Simulation summary

Zr3NiPd2 (Cmcm) | r2SCAN | ΔEf -0.60 eV atom⁻¹
Ti6InPbN (P4mm) | LDA | mass density 7.48 g/cc | DOS at the Fermi level 1.19 per eV per atom
orthorhombic CaRhSn2 (No. 63) | r2SCAN | ΔEf -0.70 eV atom⁻¹
Ag2SeCl6 (R-3) | rev-vdW-DF2 | ΔEf -0.51 eV atom⁻¹
orthorhombic AlCa3Sb3 (No. 62) | r2SCAN+rVV10 | atomic volume 30.2 Å³/atom
orthorhombic Al2LuPd (No. 63) | r2SCAN | magnetic moment per atom 0.00 Bohr magnetons per atom
orthorhombic BaNiO2 (No. 43) | r2SCAN | atomic volume 15.2 Å³/atom; vs observed: BaNiO2 (Cmcm): volume = 15.66 Å³/atom (diffraction)
Tl2CuNiCl6 (P4/mmm) | r2SCAN | mass density 5.45 g/cc | decomposition energy ΔEd (compound minus competing phases) 41 meV per atom | cohesive energy of the solid 3.05 eV atom⁻¹ | DOS at the Fermi level 0.15 per eV per atom
cubic F6KMn2Rb (No. 225) | r2SCAN+U | maximum local magnetic moment 4.24 μ_B | saturation magnetic polarisation Js 0.00 T | ferromagnetic stabilization energy relative to the lowest competing magnetic order -31.3 meV per magnetic atom
layered CoLiO2 (No. 166) | r2SCAN+U+rVV10 | magnetic moment per atom 0.00 Bohr magnetons per atom
tetragonal GaMg2NaS4 (No. 82) | r2SCAN | ΔEf -1.34 eV atom⁻¹
triclinic CaIrMgO6Sr (No. 1) | r2SCAN | magnetic moment per atom 0.00 Bohr magnetons per atom
orthorhombic Cl2H2Si (No. 36) | r2SCAN+D4 | ΔEf -0.75 eV atom⁻¹
trigonal As2Be2Mg (No. 164) | r2SCAN | bulk modulus 82 GPa
rhombohedral Al3AsO6 (No. 146) | r2SCAN+rVV10 | mass density 4.01 g/cc | decomposition energy ΔEd (compound minus competing phases) 71 meV per atom | cohesive energy of the solid 5.92 eV atom⁻¹
orthorhombic BaCdS2 (No. 62) | PBE | atomic volume 27.8 Å³/atom; vs observed: volume = 26.38 Å³/atom (diffraction)